Computed values

Compound & Symmetry & Theory & Shear modulus [GPa] & Young's modulus (Y) [GPa] & Transverse contraction ratio & ρ$_{calc}$ [g/cm3] & Bulk modulus [GPa] & Universal anisotropy index (5G_V/G$_R$ + K$_V$/K$_R$ − 6) & measured \\
\hline
Pd$_7$Fe$_5$ & C2/m & DFT-r2SCAN & 55.1 & 150 & 0.36 & 10.1 & 175 & 1.8 & - \\
Ca7Sn3N2 & Cmmm & DFT-r2SCAN & 41.7 & 98.4 & 0.18 & 3.83 & 51.2 & 0.08 & - \\
Ru$_2$Ba$_6$ON$_6$ & R-3 & DFT-r2SCAN & 28.6 & 73.7 & 0.29 & 5.79 & 56.8 & 0.47 & - \\
Y8As3PSe4 & R-3m & DFT-r2SCAN & 53.5 & 132 & 0.23 & 5.51 & 81.6 & 0.73 & - \\
SnP$_2$Se$_3$S$_3$ & R3 & r2SCAN+rVV10 & 16.0 & 38.9 & 0.22 & 3.87 & 20.0 & 3.8 & - \\
Sc$_3$MnO$_7$ & P2$_1$ & r2SCAN+U & 95.8 & 245 & 0.28 & 4.27 & 183 & 0.11 & - \\
Ga$_2$AuNi$_3$ & P4/mmm & DFT-r2SCAN & 46.4 & 128 & 0.38 & 11.3 & 179 & 5.2 & - \\
magnesium antimonide & R-3c & r2SCAN+rVV10 & 21.9 & 55.6 & 0.27 & 3.87 & 37.2 & 0.69 & Mg3Sb2 (P-3m1): shear modulus = 15.7 GPa (resonant ultrasound spectroscopy), Young's modulus = 41 GPa (approximate value), density = 4.09 g/cm³; Mg3Sb2 (trigonal CaAl2Si2-type, P-3m1): bulk modulus = 38 GPa (300 K, equation of state fit to powder XRD) \\
AlZr$_2$C MAX phase & - & DFT-r2SCAN & 97.9 & 235 & 0.20 & 5.29 & 131 & 0.02 & density = 5.3 g/cm³ (theoretical density from lattice parameters) \\
C$_3$H$_{13}$CaO$_{11}$P & P2$_1$ & r2SCAN+rVV10 & 14.3 & 37.6 & 0.31 & 1.89 & 32.6 & 0.62 & - \\
Pt$_5$Pd$_2$Sc & I4/mmm & DFT-r2SCAN & 76.4 & 205 & 0.34 & 16.6 & 218 & 0.41 & - \\
Ho3Ag3Ga8 & Immm & DFT-r2SCAN & 50.8 & 129 & 0.26 & 8.81 & 90.9 & 0.32 & - \\
RhNi$_2$Mg$_2$O$_6$ & C2/m & r2SCAN+U & 89.5 & 225 & 0.25 & 5.51 & 152 & 0.09 & - \\
In$_2$Pd$_3$Sc & P-3m1 & DFT-r2SCAN & 36.8 & 101 & 0.37 & 9.43 & 132 & 2.6 & - \\
Sn$_4$AuIr$_2$ & R-3m & DFT-r2SCAN & 38.9 & 105 & 0.36 & 11.8 & 121 & 0.51 & - \\
Y$_4$AsSe$_3$ & I4/mmm & DFT-r2SCAN & 45.2 & 115 & 0.27 & 5.75 & 82.5 & 1.7 & - \\